With PBE, we obtain for potassium tetrafluoridobromate(III) (I4/mcm, tetragonal) a ΔE_f of -1.67 eV atom⁻¹. Experiment gives it a formation enthalpy of -967.4 kJ/mol (quoted from Shagalov's 2010 dissertation).
Calculations on a (110)-oriented surface of ScOs (Pm-3m, cubic) with r2SCAN yield a surface energy γ of 2.06 J m-2.
With r2SCAN, we obtain for CsMn2P2 (I4/mmm) a shear modulus μ of 23 GPa and a modulus of elasticity of 54 GPa.
Calculations on BiIrTe (P213) with r2SCAN+D4 yield a ΔE_f of -0.30 eV atom⁻¹.
With r2SCAN, we obtain for Sc₂Cu₂In (P4/mbm, tetragonal) a B_0 of 94 GPa.
Calculations on Heusler CuAuZn₂ (Fm-3m, cubic) with r2SCAN yield a magnetic moment per atom of 0.00 μB/atom.
With r2SCAN, we obtain for CaPt₄Si₃ (P4/mmm, tetragonal) an atomic volume of 16.6 Å³ per atom.
With r2SCAN+rVV10, we obtain for PbEu₃Se₄ (Pmmm, orthorhombic) (remark: the magnetic order is undecided) a largest atomic magnetic moment of 6.84 μB, a net magnetization of 1.07 T, a magnitude of the spin polarization at the Fermi level of 100 % and an energy of the lowest non-ferromagnetic order relative to the ferromagnetic state of 3 meV per magnetic atom.
With r2SCAN, we obtain for UFeCoSi₂ (P4/nmm, tetragonal) (spin-unpolarized) a theoretical band-gap energy of 0.00 eV.
Calculations on SnBr2 (C2221) with HSE06 yield a theoretical band-gap energy of 2.63 eV. Experimentally, SnBr2 (Pnma) has a band gap of 3.5 eV (single crystal, 300 K, optical absorption).
Calculations on WP₂O₇ (P2₁/c, monoclinic) with r2SCAN yield a magnetic moment per atom of 0.20 μB/atom.
With r2SCAN, we obtain for GdFePO (P4/nmm) a shear modulus μ of 54 GPa and a modulus of elasticity of 136 GPa.
Calculations on Li₂SiS₃ (Cc, monoclinic) with r2SCAN+rVV10 yield an atomic volume of 19.2 Å³ per atom.
Calculations on CaSiO₂(OH)₂ (Cc, monoclinic) with DD-r2SCANH yield a DD-r²SCANH E_g(min. direct) − E_g(fundamental) of 0.10 eV.
With r2SCAN+U, we obtain for Li₄Co₃CrO₈ (P3m1, trigonal) a magnetic moment per atom of 0.00 μB/atom.
With PBE, we obtain for Cs6CaP2Te (R-3m) an atomic volume of 54.2 Å³ per atom.
Calculations on chromium(II) hydride (Pnma, orthorhombic) with PBEsol yield a density of 5.66 g/cc and a Fermi-level density of states of 0.25 per eV per atom.
With r2SCAN, we obtain for CuZr₃S₆ (P1, triclinic) a magnetic moment per atom of 0.00 μB/atom.
With PBE, we obtain for LiIr (Fd-3m, cubic) an atomic volume of 13.2 Å³ per atom. Experimentally, LiIr (P-6m2) has a volume of 13.36 Å³/atom (diffraction).
With PBE, we obtain for CuPO₃ (R32, rhombohedral) an atomic volume of 37.4 Å³ per atom.
With PBE, we obtain for SrSn2P2 (R-3m) a theoretical band-gap energy of 0.00 eV.
Calculations on Ag₂PbWO₆ (R3, rhombohedral) with HSE06 yield a theoretical band-gap energy of 1.32 eV.
Calculations on inverse perovskite barium lithium fluoride with r2SCAN0 yield an atomic volume of 12.4 Å³ per atom.
Calculations on SrIrPt (Imma) with r2SCAN yield an atomic volume of 19.4 Å³ per atom.
With r2SCAN, we obtain for CrVTe₄ (P2/m, monoclinic) a largest atomic magnetic moment of 3.13 μB, a net magnetization of 0.38 T, a magnitude of the spin polarization at the Fermi level of 48 % and an energy of the lowest non-ferromagnetic order relative to the ferromagnetic state of 57 meV per magnetic atom.
With r2SCAN, we obtain for fluorite-type LaH2 (Fm-3m) a shear modulus μ of 36.9 GPa and a modulus of elasticity of 93 GPa.
With r2SCAN, we obtain for RbNa₂NiO₂ (I4/mmm, tetragonal) a largest atomic magnetic moment of 0.81 μB and a net magnetization of 0.12 T.
Calculations on Na₅Ni₃O₈ (C2/m, monoclinic) with r2SCAN (remark: the magnetic order is undecided) yield a magnetic moment per atom of 0.06 μB/atom.
With r2SCAN, we obtain for Ti₃SnB₄ (R-3m, rhombohedral) a ΔE_f of -0.88 eV atom⁻¹.
With r2SCAN, we obtain for tricesium bismuthide (Pm-3m, cubic) a density of 2.18 g/cc, a cohesion energy of 1.37 eV atom⁻¹ and a Fermi-level density of states of 0.37 per eV per atom. When Cs3Bi (phase not stated) is measured, the density is 5 g/cm³ (X-ray density).
With r2SCAN, we obtain for trilithium vanadate (Cmcm, orthorhombic) a density of 2.59 g/cc, a formation energy ΔE_cp relative to the most competing phases of 12 meV per atom and a cohesion energy of 5.14 eV atom⁻¹.
With r2SCAN+rVV10, we obtain for Mg(OH)₂·H₂O (Pc, monoclinic) a ΔE_f of -1.56 eV atom⁻¹.